DFT results

| Compound | Space group | Case | Method | Remark | Result | lab value |
|---|---|---|---|---|---|---|
| GeSi5 | C2 | neutral germanium-on-silicon antisite (GeSi) (site 1 of 6), Ge-rich limit, 48-atom supercell | LDA | doubtful: it includes the strain energy of another functional's geometry | energy of formation 0.00 eV | - |
| Al6AsSb5 | Cm | - | MN15 | - | calculated widest band gap in the vicinity of the Fermi level 2.739 eV; calculated occupied-unoccupied gap 2.739 eV | - |
| Al2AgV | P4/mmm | (110) slab, 9.7 Å thick | HSE12s | - | electronic density of states near the Fermi level (within about 0.2 eV) 0.310 states/eV per atom | - |
| AlCdSbS | R3m | (11-20) slab, 8.5 Å thick | HSE06 | - | calculated VBM–CBM gap 2.10 eV | - |
| InAgZr2 | I4/mmm | magnesium-on-indium substitution (MgIn), 1/8 substitution | HSE06 | - | energy of substitution 1.10 eV | - |
| PbCaO3 | Pnma | - | HSE06 | - | mean atomic volume 13.5 A^3/atom | - |
| Mo2W2TiTa | I4/mmm | - | r2SCAN | - | incompressibility 247 GPa | - |
| MgPb3Se2Te2 | R3m | Sb substituting for Se (next to 3 Mg and 3 Pb), 1 in 8 | HSE06 | - | calculated widest band gap in the vicinity of the Fermi level 0.746 eV; calculated occupied-unoccupied gap 0.000 eV | - |
| ordered Sn0.5Si0.5O2 | I41md | - | SevenNet-l3i5 (machine-learned potential) | - | ΔEf -1.99 eV/atom | - |
| ordered Cs0.5Rb0.5YSe2 | P-6m2 | (11-20) slab, 4.2 Å thick | N12-SX | - | E_vac − E_VBM 5.43 eV | - |
| ZnSrO2 | R-3m | (11-20) slab, 7.6 Å thick | HSE06 | - | calculated minimum direct band gap 3.901 eV | ZnSrO2 (Pnma): band gap = 3.95 eV (nanostructure, optical absorption edge) |
| Ga4YLaCa2Si3Ge | Cm | - | r2SCAN | - | calculated VBM–CBM gap 0.00 eV | - |